[PBEsol] WS2, ultrathin sheet: valence band maximum below the vacuum level = 5.73 eV
[GLLB-SC] wurtzite-derived ZnSiN2, -2% uniaxial strain along [001]: me* = 0.34 m₀
[PET-OMat-S (machine-learned potential)] Co4Ir2TiW (No. 38): lowest zone-center optical phonon frequency (negative if imaginary) = 103.0 cm-1
[MACE-MPA-0 (machine-learned potential)] IrTiO4 (No. 65): lowest zone-center optical phonon frequency (negative if imaginary) = -174.2 cm-1
[PBEsol] HfSiO4 (No. 65), +2.4% biaxial strain in the (100) plane, other dimensions held: calculated smallest valence-to-conduction band gap at the same k-point = 1.613 eV
[HSE06@PBE] cubic PbF2, -1.2% biaxial strain in the (001) plane: calculated smallest valence-to-conduction band gap at the same k-point = 5.824 eV [observed: unstrained PbF2 (cubic, Fm-3m): band gap 5.0 eV]
[MS2] chalcopyrite BeGeAs2: directional harmonic mean hole mass ⟨1/mh*⟩⁻¹ = 0.209 m₀
[r²SCAN] Ti2CaBaO6 (No. 123), +0.8% uniaxial strain along [110]: me* = 0.62 m₀
[PBE+D3(BJ)] Al4TeSeS2 (No. 156), +1.5% uniaxial strain along [1-100], other dimensions held: average nearest-neighbor distance = 2.444 Å, shortest S–neighbor distance in the first coordination shell = 2.370 Å, distance from S to its farthest first-shell neighbor = 2.383 Å
[r2SCANh] ZnO (No. 166), on the lattice of NiO: calculated band gap = 3.07 eV [observed: unstrained ZnO (P63mc): band gap 3.25 eV]
[LDA] PbTiNAs (P3m1): volume = 18.4 Å^3/atom
[PBEsol] GaYSc2N4 (No. 47): directional harmonic mean hole mass ⟨1/mh*⟩⁻¹ = 0.347 m₀, modulus of rigidity (Hill average) = 115.8 GPa, Young's modulus (Voigt–Reuss–Hill average) = 290.8 GPa, isotropic Poisson ratio (VRH) = 0.255, polycrystalline longitudinal sound velocity = 8.041 km/s
[PBEsol] RuNi (No. 123): elastic stiffness c13 = 226.4 GPa, elastic stiffness c33 = 375.8 GPa, elastic stiffness c44 = 196.4 GPa, isotropic Poisson ratio (VRH) = 0.298, polycrystalline longitudinal sound velocity = 6.479 km/s, transverse wave speed cT in a polycrystalline solid = 3.477 km/s
[PET-OMat-S (machine-learned potential)] Sc3InN4 (C2/m), +2.25% biaxial strain in the (001) plane, other dimensions held: ΔE vs. the undeformed cell = 15.64 meV/atom, ⟨σ∥⟩ (tension positive) = 8.902 GPa
[PBEsol] FeRuBi2O6 (No. 123): net magnetization = 0.54 μB/atom
[PBE] Mo2WSi6 (No. 21), -4.5% biaxial strain in the (001) plane: unit-cell edge length a = 4.413 Å, unit-cell parameter b = 7.636 Å, unit-cell parameter c = 6.830 Å, mass density = 7.854 g/cm^3, average nearest-neighbor distance = 2.521 Å, shortest Mo–neighbor distance in the first coordination shell = 2.536 Å
[HSE06@PBE] ordered SnS0.75Se1.25 (No. 8): calculated band gap = 1.30 eV
[r²SCAN] NiRuSi4 (No. 123): lowest zone-center optical phonon frequency (negative if imaginary) = 131.7 cm-1
[r²SCAN] CrN (No. 139) (remark: doubtful): density of electronic states g(E) within roughly 0.4 eV on either side of the Fermi level = 0.107 states/eV per atom
[PBE+D3(BJ)] BiSb3SeTe5 (Cm), -1.5% biaxial strain in the (100) plane: distance from Bi to its farthest first-shell neighbor = 3.141 Å, strain perpendicular to the (100) plane = 1.622 %
[PBE] B2 AlNi, on the lattice of IrAl: elastic stiffness c44 = 72.60 GPa, max. atomic spin moment ms = 0.000 μ_B, isotropic Poisson ratio (VRH) = 0.271, polycrystalline longitudinal sound velocity = 5.387 km/s, transverse wave speed cT in a polycrystalline solid = 3.021 km/s, ΘD (elastic) = 418.1 K [observed: unstrained AlNi (CsCl type (B2), Pm-3m): Poisson's ratio 0.31; unstrained AlNi (Pm-3m): C44 116 GPa]
[EAM (force field)] Ni2Co3Fe5 (No. 65) (remark: doubtful: it relaxed to a cell whose proportions differ from the given one's by over 8%): modulus of rigidity (Hill average) = 56.66 GPa, Young's modulus (Voigt–Reuss–Hill average) = 152.3 GPa
[MACE-MPA-0 (machine-learned potential)] CoFeMn (No. 107): E_f = 0.02 eV per atom
[MACE-MPA-0+D3(BJ) (machine-learned potential)] TiZrMg4O8 (No. 12), +4.5% uniaxial strain along [001]: ΔE vs. the undeformed cell = 15.82 meV/atom, σ_uniaxial (tensile > 0) = 9.705 GPa